First-principles data

Zn2SnSiAs4 in I-42m, #121, 1 GPa by r2SCAN+SOC -> computed band gap 0.33 eV
GeSi9 in R3m, #160 by GFN1-xTB (tight binding) -> average volume per atom 22.2 Å3/atom
RaPbSe2 in R-3m, #166 by r2SCAN (remark: doubtful: two programs disagree under PBEsol) -> harmonic mean of the directional hole effective masses 0.598 mₑ
Nb6RuAlC4 in P-6m2, #187 by PET-MAD-S 1.6 (machine-learned potential) -> elastic constant C44 59.61 GPa, isotropic Poisson ratio (VRH) 0.317, longitudinal acoustic velocity (polycrystalline average) 6.556 km s⁻¹, polycrystalline transverse sound velocity 3.394 km s⁻¹, θD from elastic constants 477.3 K
alpha-KHF2 in I4/mcm by r2SCAN -> static k value 6.1
ZnMoN2 in P63mc, #186 by r2SCAN -> ΔEf -0.43 eV/atom
Ti3CuRh2 in P4/mmm, #123 by BEEF-vdW -> density of states within about 0.4 eV of the Fermi energy 1.228 states/eV per atom
KNaLiVSe4 in I-4, #82 by WC -> computed Eg (direct) 0.878 eV
RbTlS in P3m1, #156 by RPA@r2SCAN -> ΔEf -0.86 eV/atom
α-cristobalite GeO2 in P41212, #92, +2.25% uniaxial deformation along [100] by PBEsol -> static k value 5.7 [experiment: unstrained GeO2 (P42/mnm): static permittivity 14.5 (single crystal, in the basal plane, infrared reflectance)]
Au2AgIn2Sn in P-4m2, #115 by HSE06 -> compression modulus 70 GPa
CaZrNb2B8 in Immm, #71 by r2SCAN -> lowest q = 0 optical phonon frequency ν_opt (minus sign if imaginary) 170.4 cm^-1